DFT results

Ni₃Ag₆In₂ (C2/m); GGA-PBEsol; elastic-constant Debye temperature TD: 245.9 K
xenon (P6₃/mmc); PET-OMAD-S+D3(BJ) (machine-learned potential); average volume per atom: 55 Å3/atom
LaFeSi₃ (I4mm); MACE-MPA-0 (machine-learned potential); stiffness matrix element C44: 72.84 GPa; Poisson's ratio from the Hill-averaged bulk and shear moduli: 0.289; polycrystalline longitudinal sound velocity: 6.420 km/s; vt (polycrystal): 3.497 km/s; elastic-constant Debye temperature TD: 451.1 K
iron disilicide (P4/mmm); WC; DOS within ~0.2 eV of EF: 0.403 states/eV per atom; mean Fermi velocity ⟨vF⟩: 2.334 10⁵ m/s
silver metasilicate (P2₁2₁2₁), +0.8% axial strain in the [010] direction; r²SCAN; a-axis lattice constant: 4.542 Å; b: 7.038 Å; c lattice constant: 10.10 Å; density: 6.005 g/cc; mean NN distance: 1.821 Å; smallest first-neighbour distance of silver: 2.144 Å [experiment: Ag2SiO3 (P212121): a = 4.527, b = 7.108, c = 9.959 Å (diffraction, on the paper's own axes); unstrained Ag2SiO3 (orthorhombic, P212121): density = 6070 kg/m³]
Mn₂GeCl₆ (C2/m), at the lattice parameters of Mn₂GeBr₆; HISS (remark: doubtful); effective mass of electrons: 0.91 m₀
KAsS₃ (Immm); r²SCAN; formation energy: -0.6 eV/atom
Ni₉ZnBi₂ (P4/mmm); r2SCAN+SOC; DOS within ~0.4 eV of EF: 0.636 states/eV per atom; maximum local spin moment: 0.519 Bohr magnetons; largest magnitude of the atomic orbital moment μL: 0.033 Bohr magnetons